Formula; Symmetry; Case; experimental value; Functional; Remark; Cell volume per atom [Å^3/atom]
BaCaCu8As4; C2/m; -; -; MACE-MPA-0 (machine-learned potential); -; 18
monoclinic C10H18; P2_1/c, monoclinic; at 2 GPa; C10H18 (P21/c) at ambient pressure: volume = 7.68 Å³/atom (100 K, diffraction); HSE06+D3; -; 7
trigonal Sc9In2GaN3; P-3m1, trigonal; -; -; r²SCAN; -; 17
trigonal ZrCo2Sb2; P-3m1, trigonal; at 3 GPa; -; PET-OMAD-S (machine-learned potential); -; 17
rhombohedral CdHg3S4; R3m, rhombohedral; -; -; GAM; -; 28
Ni2SiO4; Fd-3m; +1% biaxial strain in the (001) plane; unstrained Ni2SiO4 (Fd-3m): volume = 9.30 Å³/atom (293 K, diffraction); PBEsol; -; 9
triclinic C9H5N; P-1, triclinic; -; volume = 11.28 Å³/atom (120 K, diffraction); PBEsol+D3; -; 10
cubic ZrFeCo4; F-43m, cubic; (001) plane strained biaxially by -1.2%; -; LDA; -; 12
tetragonal NpSi3; P4/mmm, tetragonal; (001) plane strained biaxially by +1.6%; -; PBEsol+D3(BJ); -; 15
tetragonal Ag2NiSn; P4/nmm, tetragonal; -; -; r²SCAN; -; 17
orthorhombic Pb2CdS3; Immm, orthorhombic; -; -; PBEsol; -; 24
tetragonal PtCu3; P4/nmm, tetragonal; (001) plane strained biaxially by +1.2%; -; PBEsol; -; 12
Al3Sb2Se; Immm; -; -; PBEsol; -; 22
orthorhombic Nb3Mo2Ru; Cmmm, orthorhombic; (001) plane strained biaxially by -1.5%; -; PET-OMAD-S (machine-learned potential); -; 16
hexagonal HfPdP; P-62m, hexagonal; -; -; PBEsol; -; 15
orthorhombic V3C; Pnma, orthorhombic; -; -; PET-OMAD-S (machine-learned potential); doubtful: it relaxed to a cell whose proportions differ from the given one's by over 8%; 11